First-principles data

RbAuTe [Pmma] by DFT (r2SCAN) -> volume per atom 39.4 Å3/atom; vs experimental value: volume = 36.20 Å³/atom (diffraction)
Li2Cu2Nb5S10 [Cm], no spin by r2SCAN+rVV10 -> volume per atom 17.3 Å3/atom
RbInBr2 [Pnma] by r2SCAN+rVV10 -> volume per atom 35.0 Å3/atom
rock-salt LaTe by vdW-DF3-opt2 -> volume per atom 33.3 Å3/atom; vs experimental value: volume = 33.11 Å³/atom (diffraction)
BiSeBr [Pnma] by DFT (r2SCAN) -> volume per atom 32.1 Å3/atom
Zr2I3Br [Cm] by r2SCAN+rVV10 -> volume per atom 30.7 Å3/atom
NaTlPdF6 [R3] by DFT (r2SCAN) -> volume per atom 15.6 Å3/atom
Ti4Al3 [P6/mmm] by DFT (r2SCAN) -> volume per atom 16.2 Å3/atom
K2BeSnTe4 [I-42m] by DFT (r2SCAN) -> volume per atom 32.7 Å3/atom
TlCrOF2 [P4/mmm] by DFT (r2SCAN) -> volume per atom 12.9 Å3/atom
Zr4NbSiB2 [I4/mcm] by DFT (r2SCAN) -> volume per atom 16.5 Å3/atom
Zr5Cr5P5H3 [Pmmn] by DFT (r2SCAN) -> volume per atom 13.3 Å3/atom
CsGaI3 [Pm-3m] by r2SCAN+rVV10 -> volume per atom 39.0 Å3/atom
Mn2HfMoO6 [R3] by r2SCAN+U -> volume per atom 11.8 Å3/atom
NaNiF5 [C2/c] by r2SCAN+U -> volume per atom 12.5 Å3/atom
La4O4Br3Cl [Amm2] by hybrid DFT (HSE06) -> volume per atom 21.4 Å3/atom